DFT results

| formula | space group | system | functional | result | lab value |
|---|---|---|---|---|---|
| Sc3AlO6 | P-3m1 | - | mTASK | hole conductivity effective mass (directional harmonic mean) 1.017 mₑ | - |
| MnTe | Cmc2<sub>1</sub> | under biaxial strain of +2.4% in the (100) plane | PBEsol | highest phonon frequency at q = 0 for the cell used in the calculation 195.5 1/cm; maximum local spin moment 4.162 μB; ΔE vs. the undeformed cell 5.579 meV/atom; mean in-plane normal stress in the tension-positive convention 1.312 GPa | unstrained MnTe (NiAs type, P63/mmc): ordered moment 5 μB (for Mn) |
| AuAgRh<sub>2</sub>Hf<sub>8</sub> | I4/mmm | under biaxial strain of -3% in the (110) plane | LDA | electronic density of states near the Fermi level (within about 0.4 eV) 0.618 states/eV per atom | - |
| Ag<sub>3</sub>Au<sub>2</sub>Mg<sub>3</sub> | P-62m | - | TPSS | electronic density of states near the Fermi level (within about 0.2 eV) 0.298 states/eV per atom | - |
| HgRh<sub>2</sub>Nb | I4/mmm | under biaxial strain of +2% in the (001) plane | r2SCAN | a 4.229 Å; cell parameter along the c axis 7.232 Å; density 12.82 g cm⁻³; mean nearest-neighbor separation 2.782 Å; minimum first-shell distance around Nb 2.782 Å; d<sub>max</sub> from Nb to its first coordination shell 2.990 Å | - |
| MnK<sub>2</sub>Cl<sub>4</sub>Br<sub>2</sub> | I4/mmm | under biaxial strain of -1.2% in the (001) plane | HSE06 | lowest q = 0 optical phonon frequency ν<sub>opt</sub> (minus sign if imaginary) -32.91 1/cm | - |
| InGaTe2S | Cm | - | MACE-MPA-0+D3(BJ) (machine-learned potential) | cell volume per atom 28.2 Å3/atom | - |
| chalcopyrite AlCuSe<sub>2</sub> | I-42d | - | SevenNet-0 (machine-learned potential) | cell volume per atom 22.2 Å3/atom | volume 21.54 Å³/atom (diffraction) |
| HgCaO<sub>2</sub> | P6<sub>3</sub>/mmc | - | MACE-MPA-0 (machine-learned potential) | bulk elastic modulus 65 GPa | - |
| Sn<sub>2</sub>Si<sub>3</sub> | Cm | - | PBEsol | E<sub>f</sub> 0.12 eV/atom | - |
| ScBa<sub>2</sub>O<sub>3</sub>Cl | P4/nmm | - | BEEF-vdW | cell volume per atom 19.5 Å3/atom | - |
| Na2Cu2SnTe4 | C2/m | - | HSE06 | E<sub>f</sub> -0.49 eV/atom | - |